DFT results

Compound, Symmetry, System, Functional, Remark, Result, expt.
Hg₄Zn₄S₃Te₅, P3m1, uniaxial [1-100] strain of +2.4%, PET-MAD-S 1.6+D3(BJ) (machine-learned potential), -, "energy relative to the unstrained cell 2.234 meV/atom; uniaxial stress, positive in tension 1.035 GPa", -
B2 TiPt, Pm-3m, -, PBE, doubtful, mean Fermi velocity 3.825 10⁵ m/s, -
calcium titanium tin oxide Ca₂TiSnO₆, P4/mmm, pressure: 4 GPa, rigid-ion Morse (force field), -, volume 11.9 Å³ per atom, -
titanium arsenide, Fm-3m, -1.5% (001) biaxial strain, PBE, -, lowest optical phonon at the zone centre (negative if imaginary) 250.0 cm⁻¹, -
NiSn2Sb2, P-3m1, at 2 GPa, PBE, -, volume 23.6 Å³ per atom, -
fcc iridium, Fm-3m, -, PBE, -, bulk modulus 349 GPa, bulk modulus = 362 GPa
GeSiO4, P1, P1 order with 50% unlike pairs, MACE-MPA-0 (machine-learned potential), -, energy relative to the C2 order with 75% unlike pairs -5.905 meV/atom, -
K₂Ca₂AsBi, P4mm, constrained to the K₂Ca₂AsSb lattice, GW (G0W0 from PBE), -, computed smallest direct gap 1.474 eV, -
intermetallic NbW₂Mo, Pm, -, r2SCAN, -, volume 16.3 Å³ per atom, -
intermetallic WMoPt₃Al₇, P312, -, MACE-MPA-0 (machine-learned potential), -, volume 15.1 Å³ per atom, -
HfSi₅C₆, P3m1, -, PBE, doubtful, mean electronic relative permittivity 9.142; long-wavelength refractive index (mean over directions) 3.024, -
Ge₃C, P-4m2, -, r2SCAN+D3(BJ), doubtful: it includes the strain energy of another functional's geometry, formation energy 0.52 eV per atom, -
strontium hafnium titanium oxide Sr₂HfTiO₆, Amm2, -, PBE, -, mean electron effective mass 2.28 electron masses, -
intermetallic SrVBi₂, I4/mmm, -1.5% (001) biaxial strain, revPBE, -, net magnetic moment 0.74 μB per atom, -
HfSiC2, P63mc, +0.5% biaxial strain in the (0001) plane, PBE, -, strain normal to the (0001) plane -0.259 %, -
silver gallium oxide, R3m, -, PBE, -, volume 12.1 Å³ per atom, "AgGaO2 (Pna21): volume = 13.59 Å³/atom (293 K, diffraction)"
InAlNSb, P3m1, uniaxial [0001] strain of +2%, LDA, doubtful, energy relative to the unstrained cell 3.470 meV/atom, -
molybdenum trioxide, -, 2D form, WC, -, ionization potential 8.18 eV, -
Ge7Se6Te, C2/m, -, MACE-MPA-0 (machine-learned potential), -, bulk modulus 61 GPa, -
PtNiCu2, C2/m, +1.5% biaxial strain in the (010) plane, EAM (force field), -, volume 11.9 Å³ per atom, -
Ge2CO2, I-4m2, -2% biaxial strain in the (001) plane, PBE+D3(BJ), without LO-TO splitting, highest zone-center phonon frequency 806 cm⁻¹, -
intermetallic YFe₃GaBi, P-6m2, -, PBE, not the ground state, density of states within about 0.2 eV of the Fermi level 0.875 states/eV per atom; spin polarisation near the Fermi level -10.57 %; largest spin moment on one atom 1.957 μB, -
ordered In₀.₅Ga₀.₅S, P-6m2, +2.25% (0001) biaxial strain, PBE+D3(BJ), -, strain normal to the (0001) plane -1.436 %, -
ordered Mg₀.₅Zn₀.₅F₂, I4₁/a, -, PBE, -, mean electron effective mass 0.50 electron masses, -